Li2PtH6 (Fm-3m): calculated and measured properties

Lattice constant a. Measurements give 6.768 Å (295 K, powder X-ray diffraction). Calculations give 6.691 Å with DFT (r2SCAN) and 6.662 Å with hybrid DFT (HSE06).